Crystal  Space group  System  Method  Remark  Result  experiment
chalcopyrite zinc tin phosphide  -  -1.5% uniaxial deformation along [110]  PET-OMat-S (machine-learned potential)  -  mean lattice thermal conductivity at 300 K 34.84 W/(m K); lattice thermal conductivity across the c axis at 300 K 34.03 W/(m K); lattice thermal conductivity along the c axis at 300 K 36.46 W/(m K); mean lattice thermal conductivity at 300 K with a single isotope of each element 39.80 W/(m K)  unstrained ZnSnP2 (I-42d): thermal conductivity = 4.2 W/(m K) (polycrystal, 300 K, flash thermal diffusivity)
Pb$_{3}$CdSTe$_{3}$  Amm2  -  r²SCAN  doubtful  mean lattice thermal conductivity at 300 K 0.841 W/(m K); mean lattice thermal conductivity at 300 K with a single isotope of each element 0.845 W/(m K)  -
AgTaO3  R-3c  -  PBEsol  -  mean lattice thermal conductivity at 300 K 4.519 W/(m K); lattice thermal conductivity across the c axis at 300 K 4.376 W/(m K); lattice thermal conductivity along the c axis at 300 K 4.805 W/(m K); mean lattice thermal conductivity at 300 K with a single isotope of each element 4.524 W/(m K)  -
ilmenite-type LiAsO3  R-3  -  PET-OMat-S (machine-learned potential)  -  mean lattice thermal conductivity at 300 K 16.49 W/(m K); lattice thermal conductivity across the c axis at 300 K 22.24 W/(m K); lattice thermal conductivity along the c axis at 300 K 4.984 W/(m K); mean lattice thermal conductivity at 300 K with a single isotope of each element 16.55 W/(m K)  -
BC8 silicon  -  external pressure of 3 GPa  PET-MAD-S 1.6 (machine-learned potential)  metallic, and in good metals electrons carry most of the heat; the lattice part leaves out scattering by electrons, so may be too high  mean lattice thermal conductivity at 300 K 32.59 W/(m K); mean lattice thermal conductivity at 300 K with a single isotope of each element 33.55 W/(m K)  Si (Ia-3) at ambient pressure: thermal conductivity = 20 W/(m K) (polycrystal, 300 K, measured total)
ZnO  F-43m  +2.25% shear strain between [001] and [110]  PET-OMat-S (machine-learned potential)  -  mean lattice thermal conductivity at 300 K 51.25 W/(m K); mean lattice thermal conductivity at 300 K with a single isotope of each element 56.38 W/(m K)  unstrained ZnO (P63mc): thermal conductivity = 54 W/(m K) (300 K, handbook value)
Mg$_{2}$ZnO$_{3}$  Immm  applied [010]–[100] shear of +1.2%  PET-MAD-S 1.6 (machine-learned potential)  -  mean lattice thermal conductivity at 300 K 14.75 W/(m K); mean lattice thermal conductivity at 300 K with a single isotope of each element 15.11 W/(m K)  -
ordered MgSi$_{0.5}$Ge$_{0.5}$O$_{3}$  C2/m  -  PET-MAD-S 1.6 (machine-learned potential)  -  mean lattice thermal conductivity at 300 K 9.701 W/(m K); mean lattice thermal conductivity at 300 K with a single isotope of each element 9.825 W/(m K)  -
HgGaSbTe  R3m  -  PBEsol  doubtful: two programs disagree under PBEsol  mean lattice thermal conductivity at 300 K 2.556 W/(m K); lattice thermal conductivity along the c axis at 300 K 2.044 W/(m K); mean lattice thermal conductivity at 300 K with a single isotope of each element 2.574 W/(m K)  -
ordered InSb$_{0.5}$P$_{0.5}$  P-4m2  -  PET-OMAD-S (machine-learned potential)  -  mean lattice thermal conductivity at 300 K 11.72 W/(m K); lattice thermal conductivity across the c axis at 300 K 12.76 W/(m K); lattice thermal conductivity along the c axis at 300 K 9.642 W/(m K); mean lattice thermal conductivity at 300 K with a single isotope of each element 11.76 W/(m K)  -
α-silver gallium oxide  -  -1% uniaxial deformation along [0001]  PET-MAD-S 1.6 (machine-learned potential)  -  mean lattice thermal conductivity at 300 K 23.14 W/(m K); lattice thermal conductivity across the c axis at 300 K 20.67 W/(m K); lattice thermal conductivity along the c axis at 300 K 28.09 W/(m K); mean lattice thermal conductivity at 300 K with a single isotope of each element 23.44 W/(m K)  -
BaMg$_{2}$O$_{3}$  Immm  external pressure of 8 GPa  PET-OMAD-S (machine-learned potential)  -  mean lattice thermal conductivity at 300 K 11.77 W/(m K); mean lattice thermal conductivity at 300 K with a single isotope of each element 12.04 W/(m K)  -